Calculated properties

At the PBEsol level, TaMoMn4Al2 (P4/mmm) shows a shear modulus of 118 GPa and a Young's modulus of 303 GPa.

According to r2SCAN, manganese cobalt nickel boride (MnCo3Ni3B3) (P63mc) has a formation energy of -0.19 eV/atom.

At the r2SCAN+rVV10 level, alpha-magnesium silver antimonide shows a formation energy of -0.26 eV/atom.

At the r2SCAN+U level, lutetium iron oxide (LuFeO3) (R3c) shows a largest atomic moment of 3.91 μB, a magnetisation of 0.00 T and a lead of parallel spins over the best other order of -181 meV per magnetic atom. In the lab, LuFeO3 (P63cm) shows an ordered moment of 2.84 μB (for Fe, 6 K, neutron diffraction). In the lab, LuFeO3 (Pnma) shows a saturation magnetisation of 0.0119 T (orthoferrite, weak net moment).

At the r2SCAN level, CaMgO2 (calcium magnesium oxide) (Cmc21) shows a magnetic moment of 0.00 μB/atom.

At the r2SCAN level, Y4CaON4 (I4/m) shows a volume of 14.6 Å³/atom.

According to r2SCAN+rVV10, the Ti-In-Bi compound Ti3InBi (I4/mmm) has a density of 7.78 g/cm³, a cohesive energy of 4.25 eV/atom and a states at Fermi level of 0.444 per eV per atom.

According to r2SCAN+U, indium gallium vanadium oxide (InGaV2O6) (P2/c) has a volume of 11.4 Å³/atom.

At the r2SCAN+U level, nickel scandium oxide (Ni2Sc2O5) (Pbam) shows a formation energy of -2.66 eV/atom.

At the r2SCAN level, Be2Li3As2Cl (I4/mmm) shows a formation energy of -0.94 eV/atom.

At the HSE06 level, potassium silver manganese telluride (KAgMnTe2) (P4/nmm) shows a calculated band gap of 0.00 eV.

At the r2SCAN+rVV10 level, SnSb2O7 (C2221) shows a calculated least direct gap of 1.34 eV.

At the r2SCAN level, aluminum titanium tantalum nitride (AlTiTaN4) (P4122) shows a formation energy of -1.42 eV/atom.

At the r2SCAN level, tantalum manganese nickel arsenide (TaMn7Ni8As8) (Pm) shows a density of 8.21 g/cm³, an energy above competing phases of 21 meV/atom, a cohesive energy of 4.18 eV/atom and a states at Fermi level of 0.35 per eV per atom.

According to r2SCAN+rVV10, indium tungsten nitride (In2WN2) (Pmm2) has a volume of 15.2 Å³/atom.

According to r2SCAN, palladium scandium oxide (Pd2ScO4) (I41/a) has a formation energy of -1.73 eV/atom.